Simulation summary

[r²SCAN] δ′-niobium nitride [P63/mmc]: D_calc = 8.33 g/cm³, E_hull (compound itself excluded from the hull) = 21 meV per atom, atomization energy per atom = 6.92 eV atom⁻¹, electronic DOS g(EF) = 0.17 per eV per atom [lab value: NbN (NaCl type, Fm-3m): cohesive energy 7.405 eV per atom; NbN (phase not stated): density 8.4 g/cm³ (298 K)]
[r²SCAN] CaGeF6 [R-3]: V/N = 14.3 Å³/atom
[r²SCAN] Pt-Zn-Al compound PtZnAl [F-43m]: net spin moment = 0.00 μB/atom
[Boltzmann equation in r2SCAN+rVV10] BaI2 (barium iodide) [Fm-3m], temperature: 300: average lattice thermal conductivity at 300 K (r2SCAN+rVV10) = 1.24 W/m-K
[r2SCAN with independent particles and HSE06's gap, at long wavelengths] CsSnP [P3m1], gap: HSE06, wavelength: 589, thickness: 500: zero-frequency IPA refractive index n(0) = 2.95, zero-frequency birefringence at the independent-particle level = 0.239
[HSE06] SrZnSn2O6 (strontium zinc tin oxide) [C2/m]: V/N = 15.1 Å³/atom
[r2SCAN+rVV10] Hg2Zn3(CN)4Cl2 [C222]: D_calc = 2.96 g/cm³, E_hull (compound itself excluded from the hull) = 345 meV per atom, atomization energy per atom = 3.97 eV atom⁻¹
[r2SCAN+rVV10] PbHgF6 (lead mercury fluoride) [R-3]: net spin moment = 0.00 μB/atom
[r2SCAN+rVV10] Pt2GeSiSe2 [R3]: effective hole mass mh* along the direction of largest mass = 0.39 mₑ, splitting between the top two valence bands at the VBM = 0.64 eV, smallest vertical gap to the next band up among states near the conduction band edge = 0.11 eV, smallest separation ΔE_min to the next band for near-edge hole states = 0.28 eV, magnitude of the exchange splitting of the conduction band edge = 0.00 eV, absolute VBM offset between spin channels = 0.00 eV
[r2SCAN+rVV10] In3AlSe5S [P31]: D_calc = 4.85 g/cm³, E_hull (compound itself excluded from the hull) = 28 meV per atom, atomization energy per atom = 3.60 eV atom⁻¹
[a learned potential, at 300 K with vibrations, on a structure that the potential relaxed and DFT didn't] La-Rh compound La4Rh3 [I-43d]: vibrationally corrected equilibrium volume at 300 K (machine learning interatomic potential) = 25.67 Å³/atom [lab value: volume 25.70 Å³/atom (diffraction)]
[r²SCAN] CsRb2(BH4)3 [Imm2]: net spin moment = 0.00 μB/atom